DFT results

crystal; symmetry; case; method; remark; theoretical band gap [eV]; experiment
cesium silver bismuth bromide double perovskite; -; on the r2SCAN+rVV10 structure; HSE06 with spin-orbit coupling; -; 1.8; band gap = 2.22 eV (cubic double perovskite, powder, UV-Vis absorption)
NiPS3; C2/m; -; r²SCAN; -; 1.6; optical gap = 1.8 eV (roughly, the onset of absorption above weak d–d peaks, between 10 and 400 K, by spectroscopic ellipsometry, on a single crystal)
tetragonal bismuth chloride oxide; -; -; vdW-DF2; -; 2.5; band gap = 3.4 eV (matlockite (PbFCl type), approximate)
AsSeI; P2_1/c; on the r2SCAN+rVV10 structure; B3LYP; it relaxed far from the starting structure; 2.5; -
c-zirconium(IV) nitride; I-43d; on the r2SCAN structure; G₀W₀@r2SCAN; -; 1.5; band gap = 1.6 eV (cubic (c-Zr3N4))
La2MgTiO6 (lanthanum magnesium titanate); P2_1/c; -; r2SCAN0; -; 6.1; -
SnGeS3; P2_1/c; on the r2SCAN+rVV10 structure; G₀W₀@r2SCAN; -; 2.5; band gap = 2.23 eV
Cs2Ba3(P2O7)2; P2_12_12_1; on the r2SCAN structure; LC-ωPBE; -; 12.1; -
KLuW2O8 (potassium lutetium tungstate); C2/c; -; vdW-DF2; -; 3.4; -
RbTbSe2; R-3m; -; LDA; 4f levels left out; 1.6; -
pyrite-type NiS2; Pa-3; on the r2SCAN structure; PBE0; -; 3.0; band gap = 0.3 eV (vaesite, 300 K, approximate value)
AgIO3 (silver iodate); Pca2_1; -; HSE06, corrected for spin-orbit coupling; -; 4.0; band gap = 3.4 eV (approximate value)